Calculated properties

Crystal; Space group; Theory; Remark; Average volume per atom [Å^3/atom]; experimental value
2H-WS2; P6_3/mmc, no. 194; GFN1-xTB (tight binding); doubtful: it relaxed to a cell whose proportions differ from the given one's by over 8%; 17.1; volume = 17.68 Å³/atom (diffraction)